| Compound | Space group | Case | Functional | Remark | Computed E_gap [eV] | expt. |
|---|---|---|---|---|---|---|
| Au₃Cu(112̄0) surface | R3̄m | d_slab = 7.1 Å | HSE06 | - | 0.00 | bulk Au3Cu (ordered L1_2, Pm-3m): band gap = 0 eV (metallic, no gap) |
| BrClGeI₂Rb₂ | Immm | - | GW (G₀W₀@r²SCAN) | - | 2.30 | - |
| CoRhTa₂ | Pmmm | - | PBEsol | - | 0.00 | - |
| ScSiTe3 | P-31m | sheet, 2 layers | HSE06+D3 | - | 1.28 | - |
| BiLaY(100) surface | P4/nmm | d_slab = 9.2 Å | r2SCAN | - | 0.00 | - |
| AlGa₂Zr₆ | - | (101̄0)-oriented film, thickness t ≈ 13 Å (ordered-cell indices), In substitution at the outermost Ga sites | WC | - | 0.00 | - |
| Nb₃Rh(110) surface | Fm3̄m | d_slab = 9.0 Å | HISS+SOC | - | 0.00 | bulk Nb3Rh (A15, Pm-3n): band gap = 0 eV (a metal, no gap) |
| AgMn₂Pd₆(100) surface | C2/m | d_slab = 12.3 Å | r2SCAN | not the ground state | 0.00 | - |
| Ge₄Ir | Ccce | - | r2SCAN | - | 0.00 | - |
| AlRu₃Sc₂(100) surface | Cmmm | d_slab = 10.8 Å | rev-vdW-DF2 | - | 0.00 | - |
| ordered Ga₀.₄Al₀.₆N(010) surface | C2/m | d_slab = 8.2 Å | HSE06 | - | 3.38 | Ga0.4Al0.6N (alloy, wurtzite, P63mc): band gap = 4.72 eV (film, 295 K, optical transmission) |
| Ge₂Ti₂V | P4/mbm | - | BEEF-vdW | - | 0.00 | - |
| MoS₃SeW | Pmn2₁ | atomically thin sheet, 1L nanosheet | LDA | - | 1.80 | - |
| AuPd₅ | Cmmm | - | HSE06 | - | 0.00 | - |
| AgInY₄(110) surface | P4/mmm | d_slab = 7.5 Å | LDA | - | 0.00 | - |
| Nb₂S₅SeW | Cm | - | HSE06+D3(BJ) | - | 0.00 | - |
| Ba₆CaMg(100) surface | I4/mmm | d_slab = 6.4 Å | HSE06 | - | 0.00 | - |
| AlKS₂(001) surface | C2/c | d_slab = 10.1 Å | HSE06 | - | 4.23 | - |
| rock-salt zinc(II) oxide | Fm3̄m | - | PBEsol | - | 0.81 | ZnO (wurtzite, P63mc): band gap = 3.2 eV |
| niobium metal (Nb) | Fd3̄m | (111) surface plane, d_slab = 11.0 Å | PBEsol | - | 0.00 | bulk Nb (phase not stated): band gap = 0 eV (a metal, no gap) |
| AlCa₄Zn(110) surface | P4/mmm | d_slab = 5.2 Å | HSE06 | - | 0.00 | - |
| Al₃GaInSb₅(010) surface | Imm2 | d_slab = 4.4 Å | LDA | - | 1.06 | - |
| FeNi5 | Cmmm | (010) surface, 15.6 Å film | HSEsol | - | 0.00 | - |
| CuGa₄Ni₂Y(101̄0) surface | R3̄m | d_slab = 3.5 Å | HSE06 | - | 0.00 | - |
| AuGa₅Ti₆(001) surface | Immm | d_slab = 5.9 Å | HSE06 | - | 0.00 | - |
| Pb₃SeSn₂Te₄ | Imm2 | - | HISS | - | 0.67 | - |
| Al₃As₂In₂Sb₃ | Cm | - | GW (G₀W₀@HSE06) | - | 1.51 | - |
| MnGa2O4 | C2/m | - | LDA | not the ground state | 0.42 | - |
| Ti4VGa5 | P4/mmm | (110) surface, 7.7 Å film | LDA | - | 0.00 | - |
| B₂CaCo₄Ga₂Sr | C2 | - | PBEsol | - | 0.00 | - |
| CoNi₂Si₅V(100) surface | Imm2 | d_slab = 7.6 Å | vdW-DF3-opt2 | - | 0.00 | - |
| As₃Ca₄Cd₂PZn₂ | Pm | - | TASK | - | 1.55 | - |